First-principles data

Calculations on CsCl-type TiZn with RPBE yield a volume of 16.1 Å³ per atom.
With PBE, we obtain for IrRu4 (P-3m1) (-1.5% axial strain in the [0001] direction) a volume of 13.8 Å³ per atom.
With PBE, we obtain for O3TiZn (Pm-3m) a volume of 11.3 Å³ per atom.
Calculations on Co2PtNiSi4 (Pm) (-0.5% biaxial strain in the (001) plane) with PBE yield a volume of 12.8 Å³ per atom.
With PBEsol, we obtain for L10 NiPd (P4/mmm) (P4/mmm order with 67% unlike pairs) a volume of 12.6 Å³ per atom.
Calculations on PdSe (Fm-3m) with PBEsol yield a volume of 17.6 Å³ per atom. Measurements on PdSe (P42/mbc) find a volume of 19.50 Å³/atom (153 K, diffraction).
Calculations on ScSr2VO6 (P4/mmm) (at 6 GPa) with PBE yield a volume of 12.3 Å³ per atom.
With GFN1-xTB (tight binding), we obtain for BIn5P6 (Cm) a volume of 23.5 Å³ per atom.
With PBE, we obtain for InSn (Pm-3m) a volume of 27.9 Å³ per atom.
With PBE+D3(BJ), we obtain for S2Se2SiSn (P2/m) a volume of 22.1 Å³ per atom.
With TPSS, we obtain for SiSn (P63mc) ((0001) in-plane biaxial strain of +1%) a volume of 28.2 Å³ per atom.
Calculations on half-Heusler FeNbSb with PBE yield a volume of 17.6 Å³ per atom.
Calculations on WC-type MoN (P-6m2) with PBE yield a volume of 10.2 Å³ per atom. Experimentally, MoN (P63mc) has a volume of 10.01 Å³/atom (diffraction).
Calculations on GeSe2Sn (R-3m) (+3.6% axial strain in the [11-20] direction) with optB86b-vdW yield a volume of 25.1 Å³ per atom.
Calculations on C3NbTaTi (P-3m1) (P-3m1 ordered phase, 0% dissimilar pairs) with PBEsol yield a volume of 10.7 Å³ per atom.
With PET-OMAD-S+D3(BJ) (machine-learned potential), we obtain for NaBiSSe (I41md) (-1% biaxial strain in the (110) plane) a volume of 22.9 Å³ per atom.
With PBE, we obtain for AlGa2P3 (Cm) a volume of 20.9 Å³ per atom.
With PET-OMAD-S (machine-learned potential), we obtain for Co2Hf (Fd-3m) (pressure: 9 GPa) a volume of 12.4 Å³ per atom. Measurements on Co2Hf (Fd-3m) at ambient pressure find a volume of 13.68 Å³/atom (diffraction).
Calculations on BaCrF7Fe (C2/c) with PBE+U yield a volume of 14.3 Å³ per atom.
Calculations on NbO3Sr (Imma) with SevenNet-l3i5 (machine-learned potential) yield a volume of 13.6 Å³ per atom. Experiment gives NbO3Sr (Pnma) a volume of 13.07 Å³/atom (diffraction).
Calculations on Hf8CN3 (C222) (at 4 GPa) with PET-MAD-S 1.6 (machine-learned potential) yield a volume of 15.3 Å³ per atom.
Calculations on BiO3Sc (P4mm) with PBEsol yield a volume of 14.2 Å³ per atom. Measurements on BiO3Sc (C2) find a volume of 13.73 Å³/atom (diffraction).
Calculations on Bi8Te9 (R-3m) ((0001) in-plane biaxial strain of +2%) with r²SCAN+D3(BJ) yield a volume of 35.5 Å³ per atom. As measured, unstrained Bi8Te9 (R-3m) has a volume of 34.02 Å³/atom (diffraction).
Calculations on AgLi (Cmcm) with r2SCAN yield a volume of 16.6 Å³ per atom. When AgLi (Pm-3m) is measured, the volume is 15.90 Å³/atom (diffraction).
Calculations on MgO2Zn (Cm) (Cm ordered phase, 56% dissimilar pairs) with SevenNet-0 (machine-learned potential) yield a volume of 12.3 Å³ per atom.
With PBEsol, we obtain for HgTe2Zn (R-3m) a volume of 24.8 Å³ per atom.
Calculations on Al3BC2Mn (P63/mmc) with PBE yield a volume of 11.4 Å³ per atom.
Calculations on OS3Zn4 (P-43m) with SevenNet-l3i5 (machine-learned potential) yield a volume of 18.0 Å³ per atom.
With PET-MAD-S 1.6 (machine-learned potential), we obtain for elpasolite Cs2LiYCl6 (Fm-3m) (+2% uniaxial strain along [110]) a volume of 29.2 Å³ per atom. Experimentally, unstrained Cs2LiYCl6 (Fm-3m) has a volume of 28.82 Å³/atom (diffraction).
Calculations on AgMo (Cmmm) ((010) in-plane biaxial strain of -2.4%) with PW91 (remark: doubtful: it relaxed to a cell whose proportions differ from the given one's by over 8%) yield a volume of 16.1 Å³ per atom.
Calculations on Al2Mo3Nb3 (R32) ((0001) in-plane biaxial strain of +2%) with PBE yield a volume of 16.9 Å³ per atom.
Calculations on Al (Fm-3m) (pressure: 8 GPa) with PBEsol yield a volume of 14.9 Å³ per atom. In experiments on Al (Fm-3m) at ambient pressure, the volume is 16.41 Å³/atom (diffraction).